Calculations on YScInN<sub>3</sub> (space group #107) with hybrid DFT (HSE06) yield a computed minimum vertical band gap of 1.755 eV.
Calculations on Br replacing O (BrO) (site 2 of 3) in SLAO (space group #107) (1 of 20 replaced) with DFT-PBEsol yield a length of lattice vector a of 3.770 Å, a c of 12.84 Å, a mean distance between the dopant and the closest atom of 2.541 Å and a relative variation of the volume per atom of 4.132 %.
With DFT-PBEsol, we obtain for double perovskite strontium copper tellurate a length of lattice vector a of 5.410 Å and a c of 8.553 Å. Experimentally, it has a = 5.432, c = 8.467 Å (powder XRD).
With DFT (r2SCAN), we obtain for BaMgSi (space group P4/nmm) a V/N of 28.2 Å³ per atom. When it is measured, the volume is 27.88 Å³/atom (diffraction).
With r2SCAN+rVV10, we obtain for an ultrathin sheet of ε-indium monoselenide (3 layers thick) a valence band maximum below the vacuum level of 5.76 eV.
Calculations on the (11-20) surface of Ge<sub>3</sub>Si<sub>2</sub>C<sub>3</sub> (space group #156) (4.9 Å thick) with DFT-PBE yield a surface energy per unit area of 0.92 J/m^2.
With DFT-PBEsol, we obtain for the (0001) surface of Mo<sub>3</sub>InSe<sub>3</sub> (space group #176) (11.2 Å thick) (remark: doubtful) a surface energy per unit area of 1.03 J/m^2.
Calculations on Sn<sub>2</sub>PtSSe<sub>5</sub> (space group #8) with DFT-PBE yield an orientationally averaged effective hole mass (harmonic average) of 0.353 m0.
With SevenNet-0 (machine-learned potential), we obtain for neutral antisite Al on the In sublattice (AlIn) in InAlO<sub>3</sub> (space group #161) (40-atom host supercell, chemical potentials taken from the elemental phases) a defect formation enthalpy ΔH<sub>f</sub> of -3.22 eV.
Calculations on the (001) surface of MnP-type NiSi (space group Pnma) (13.8 Å film) with DFT (r2SCAN) yield a surface energy per unit area of 2.07 J/m^2.
Calculations on a neutral Al vacancy (VAl) in ordered Ga<sub>0.75</sub>Al<sub>0.25</sub>N (space group #215) (32-atom simulation cell) with DFT-PBEsol yield a cell spin magnetic moment of 3 Bohr magnetons and a maximum local spin moment of 0.452 Bohr magnetons.
Calculations on Pb substituting for In in InBr (space group Cmcm) (1 in 12) with MACE-MPA-0 (machine-learned potential) yield a ΔE<sub>sub</sub> of 0.19 eV.